DFT results

| Compound | Symmetry | System | Functional | Remark | Top optical phonon [cm⁻¹] | measured |
|---|---|---|---|---|---|---|
| WSSe | - | two-dimensional crystal, -0.8% biaxial strain in its plane | DFT-PBEsol | without LO-TO splitting | 422 | - |
| rhombohedral LaAlO3 | R-3c | +2% biaxial strain in the (0001) plane | DFT (LDA) | without LO-TO splitting | 737 | - |
| InGaAlP3 | P3m1 | - | DFT-PBEsol | without LO-TO splitting | 446 | - |
| Sb3GaSe4Te2 | - | two-dimensional crystal | DFT-PBE | without LO-TO splitting | 249 | - |
| GaAl2P2As | Imm2 | +4.5% shear strain between [001] and [100] | GFN1-xTB (tight binding) | without LO-TO splitting | 401 | - |
| Ba2AsTaO6 | Fm-3m | - | MACE-MPA-0 (machine-learned potential) | without LO-TO splitting | 719 | - |
| BaSrTe2O6 | Pm | - | DFT (LDA) | without LO-TO splitting | 743 | - |
| ferroelectric LiNbO3 | R3c | +2.4% uniaxial strain along [11-20] | SevenNet-0 (machine-learned potential) | without LO-TO splitting | 837 | unstrained LiNbO3 (R-3): highest zone-centre phonon 738 cm⁻¹ (powder, Raman scattering) |